Formula; Symmetry; Case; Theory; Remark; Result; lab value
BiIn2GaO6; R3; -; HSE06@PBE; -; calculated minimum direct band gap 3.505 eV; -
β-silicon(IV) bromide; -; under an applied pressure of 0.5 GPa; PBEsol+D3(BJ); -; calculated minimum direct band gap 4.171 eV; -
rhombohedral ScBiTi2O6; R3; -; GGA-PBE; -; net magnetic moment μ 0.2 μ_B/atom; -
ZrSe2; P-3m1; -; LDA; without LO-TO splitting; top zone-centre optical mode 251 cm⁻¹; -
β-trisilicon tetranitride; -; starting from the P63 structure; non-SCC DFTB (tight binding); -; energy per atom referenced to the P31c structure -2.90 meV/atom; -
GeSn2S3Se3; Cm; on the lattice of ZrSn2S3Se3; r²SCAN+rVV10; -; "mean nearest-neighbour distance 2.575 angstrom; mean distance between the germanium site and the 6 closest atoms 2.548 angstrom"; -
cubic platinum disulphide; Pa-3; -; GGA-PBEsol; -; "crystallographic density D_x 8.746 g/cc; mean nearest-neighbour distance 2.390 angstrom; unit-cell edge length a 5.817 angstrom; mean distance between the platinum site and the 6 closest atoms 2.390 angstrom"; PtS2 (hexagonal, P-3m1): density 7.85 g/cm³ (298 K)
alpha-elemental iron; -; -; PW91; -; "N(E) within ~0.2 eV of E_F 0.967 states/eV per atom; ⟨v_F⟩ 3.998 10⁵ m/s; spin polarization near the Fermi level 46.75 %; maximum atom-resolved spin moment 2.202 Bohr magnetons"; ordered moment 2.2 μB (for Fe, neutron scattering)
3R-tungsten(IV) sulfide; R3m; -; LDA; -; K_0 70 GPa; WS2 (P63/mmc): bulk modulus 61 GPa
cubic MnPdNiGe; F-43m; -; revTPSS; -; "N(E) within ~0.2 eV of E_F 0.530 states/eV per atom; ⟨v_F⟩ 5.186 10⁵ m/s; spin polarization near the Fermi level -15.82 %; maximum atom-resolved spin moment 3.633 Bohr magnetons"; -
Al2NP; P-6m2; -; LDA; -; calculated E_g 0.4 eV; -
PtFe3; R-3m; -; SevenNet-l3i5 (machine-learned potential); -; average volume per atom 13 A^3/atom; PtFe3 (Pm-3m): volume 12.97 Å³/atom (diffraction)